We ran DFT (PBEsol) on CrMoN₂ (P3̄m1, trigonal) and found that its V/N is 8.9 Å^3/atom.

We ran DFT (PBEsol) on Sc₂PbSnO₆ (P4/mmm, tetragonal) and found that its V/N is 14.0 Å^3/atom.

Measurements on CoFe (Pm-3m) find a volume of 11.66 Å³/atom (diffraction). When CoFe (Amm2, orthorhombic) is calculated with EAM (force field), the V/N is 11.4 Å^3/atom.

We ran DFT (PBEsol) on TaMoCN (R3m, rhombohedral) and found that its V/N is 10.6 Å^3/atom.

When Ga₃Al₂P₃As₂ (R3m, rhombohedral) is calculated with DFT (LDA), the V/N is 20.8 Å^3/atom.

When MgZn₂Te₃ (Cm, monoclinic) (ε_[100] = +1%, uniaxial) is calculated with DFT (PBEsol), the V/N is 29.8 Å^3/atom.

We ran MACE-MPA-0+D3(BJ) (machine-learned potential) on Sb₄S₃Te₃ (C2/m, monoclinic) and found that its V/N is 28.6 Å^3/atom.

We ran PBE+U on K₆FeSi₂O₈ (P1̄, triclinic) and found that its V/N is 18.1 Å^3/atom.

We ran DFT (PBEsol) on CoZnO₂ (R3̄m, rhombohedral) (initial space group C2/m) and found that its V/N is 9.4 Å^3/atom.

Measurements on Si3N4 (P63/m) find a volume of 10.39 Å³/atom (150 K, diffraction). We ran GFN1-xTB (tight binding) on β-Si₃N₄ and found that its V/N is 11.3 Å^3/atom.

When HfTiGe₂ (R3̄m, rhombohedral) is calculated with DFT (r2SCAN), the V/N is 18.6 Å^3/atom.

We ran MACE-MPA-0 (machine-learned potential) on Ti₄CN₃ (Pmmm, orthorhombic) (under an applied pressure of 3 GPa) and found that its V/N is 9.6 Å^3/atom.